DFT results

compound	space group	case	method	mean atomic volume [Å3/atom]	experimental value
SrSnTeO$_{6}$	P312	-	PET-OMAD-S (machine-learned potential)	15	-
calcite-type magnesium carbonate	-	under 10 GPa pressure	DFT-LDA	8	MgCO3 (R-3c) at ambient pressure: volume = 9.30 Å³/atom (diffraction)
Al$_{7}$Sb	P-6m2	-	MACE-MPA-0 (machine-learned potential)	18	-
ZrTiTe$_{4}$	C2/m	uniaxial strain ε = +1.2% along [100]	r²SCAN+D3(BJ)	29	-
Pb3SnS4	P4/mmm	-	r²SCAN	26	-
RuZn$_{3}$	Pmmm	-	r²SCAN	14	RuZn3 (I4/mmm): volume = 13.80 Å³/atom (293 K, diffraction)
TiNb$_{3}$CN$_{3}$	Pm-3m	-	SevenNet-l3i5 (machine-learned potential)	11	-
SiO$_{2}$ (silica)	C2	uniaxial strain ε = -0.75% along [100]	Tersoff (force field)	19	unstrained SiO2 (P3221): volume = 12.55 Å³/atom (diffraction)
Mg3Se2Te	Imm2	-	AM05	29	-
PtAu5	Cmmm	-	r²SCAN	17	-
Li$_{7}$O$_{2}$I$_{3}$	I4/mmm	-	vdW-DF3-opt1	16	-
ZrTiPd	P4/nmm	+0.8% biaxial strain parallel to (001)	MACE-MPA-0 (machine-learned potential)	18	-
TaZrC$_{2}$	R3m	-	GGA-PBEsol	12	-
CaLaNi	Cmcm	-	r²SCAN	29	-
CsRbScInO4	P2/m	-	r²SCAN	16	-
ScRh$_{3}$B$_{2}$	P6/mmm	-	GGA-PBEsol	12	-
Te$_{4}$As$_{3}$PI$_{4}$	P3m1	-	HSE06+D3	31	-
CdO (cadmium oxide)	Fm-3m	-	PET-OMAD-S (machine-learned potential)	13	volume = 12.95 Å³/atom (diffraction)
Li$_{2}$Ga$_{2}$S$_{2}$TeSe	C2	-	GGA-PBEsol	23	-
CsKRbIrH6	F-43m	-	DFT-LDA	15	-
zinc-blende cadmium sulfide	-	uniaxial strain ε = +2% along [001]	Stillinger-Weber (force field)	25	unstrained CdS (F-43m): volume = 24.81 Å³/atom (diffraction)
CrAl$_{3}$	I4/mmm	-	r²SCAN	15	-
La$_{3}$Cu$_{2}$	Fmmm	-	HSE	28	-
SnIn$_{2}$Se$_{2}$Te$_{2}$	R3m	-	rVV10	30	-
KBaAs	P6$_{3}$/mmc	-	optPBE-vdW	34	-
LiCu$_{3}$SSe	P3m1	-	MS0	21	-
NaTl2TaO4	Cm	-	GGA-PBEsol	19	-
FrLiHgS2	I-4m2	-	r²SCAN	27	-
MgLa2GeO6	R-3	at 10 GPa	GGA-PBEsol	11	-
TaNb	Cmmm	-	PET-OMAD-S (machine-learned potential)	18	-
YTaO$_{4}$ (yttrium tantalate)	C2/m	-	r²SCAN+D3(BJ)-ATM	15	YTaO4 (P2/c): volume = 12.25 Å³/atom (diffraction)
HgMoO$_{4}$ (mercury(II) molybdate)	C2/c	-1.2% biaxial strain parallel to (100)	r²SCAN+SOC	14	unstrained HgMoO4 (C2/c): volume = 13.58 Å³/atom (diffraction)